Calculated properties

At the HSE level, Tl₂Sr₃Cl₈ [C2/m, #12] shows a calculated bandgap energy of 5.3 eV.
According to HSE, Cs₂RuTe₃O₁₂ [R-3m, #166] has a calculated bandgap energy of 2.1 eV.
At the HSE level, NiB₂S₄O₁₆ [C2/c, #15] shows a calculated bandgap energy of 5.7 eV.
At the HSE level, NdBiO₄ [P2/c, #13] (remark: 4f levels left out) shows a calculated bandgap energy of 2.2 eV.
At the r²SCAN level, TiAuIn [P63/mmc] shows a calculated bandgap energy of 0.0 eV.
At the HSE level, Sr₂AuGaP [P2₁/m, #11] shows a calculated bandgap energy of 0.0 eV.
According to HSE, Cs₃BaGe₂Br₉ [P-3m1, #164] has a calculated bandgap energy of 2.9 eV.
According to HSE, CaLaCuSe₃ [Cmcm, #63] has a calculated bandgap energy of 1.9 eV.
According to HSE, MnInPaO₆ [P312, #149] has a calculated bandgap energy of 3.5 eV.
At the HSE level, RbLiZnO₂ [I-4m2, #119] shows a calculated bandgap energy of 3.9 eV.
According to r²SCAN, Ni9InSi2 [P4/mmm] has a calculated bandgap energy of 0.0 eV.
At the GW (G0W0 from r²SCAN) level, MgCrO4 [C2/m] shows a calculated bandgap energy of 4.9 eV.
According to r²SCAN+rVV10, C₆H₇NO₆S₂ [P-1, #2] has a calculated bandgap energy of 4.1 eV.
At the HSE level, Na3ScSb2S6 [C2/m] shows a calculated bandgap energy of 2.0 eV.
According to r²SCAN+rVV10, CsKHgCl₄ [P2₁/m, #11] has a calculated bandgap energy of 3.3 eV.
According to HSE, CsHgAl₂Cl₈ [R-3, #148] has a calculated bandgap energy of 1.2 eV.
At the HSE level, CsBa₂PaS₅ [Immm, #71] shows a calculated bandgap energy of 2.6 eV.
At the HSE level, C₃₂H₃₀N₂O₈ [P1, #1] shows a calculated bandgap energy of 3.0 eV.
According to r²SCAN+rVV10, Y₆Si₂BiSe₃ [C2/m, #12] has a calculated bandgap energy of 0.0 eV.
According to r²SCAN, MgRh₂Zn₂Ga₂ [R-3m, #166] has a calculated bandgap energy of 0.0 eV.
According to r²SCAN+U+rVV10, CaMn2Cl6 [C2/m] has a calculated bandgap energy of 4.1 eV.
According to HSE, Cs₇NbIn₃As₅ [P-1, #2] has a calculated bandgap energy of 1.7 eV.
At the r²SCAN level, CaIn2N2 [R-3m] shows a calculated bandgap energy of 0.0 eV.
According to HSE, CeYCl₅ [P2₁/m, #11] has a calculated bandgap energy of 1.0 eV.
At the HSE level, Rb₂Cd(CO₃)₂ [R-3m, #166] shows a calculated bandgap energy of 4.7 eV.
Experiment gives Cd0.2Zn0.8Se (alloy, zincblende, F-43m) a band gap of 2.37 eV (film, 300 K, spectroscopic ellipsometry). According to HSE, CdZn₄Se₅ [P3m1, #156] has a calculated bandgap energy of 1.8 eV.
According to r²SCAN, Sr2PtRuO6 [C2/m] has a calculated bandgap energy of 0.0 eV.
At the r²SCAN level, KCaPO₄ [Pnma, #62] shows a calculated bandgap energy of 6.1 eV.
According to HSE, CsCdRuBr6 [C2] has a calculated bandgap energy of 2.0 eV.
According to HSE, BaGaNpO₆ [P312, #149] has a calculated bandgap energy of 2.9 eV.
According to HSE, MnNb₂Te₆ [C2/m, #12] has a calculated bandgap energy of 0.0 eV.
At the HSE level, Ag₂InSnS₄ [Pmn2₁, #31] shows a calculated bandgap energy of 0.0 eV.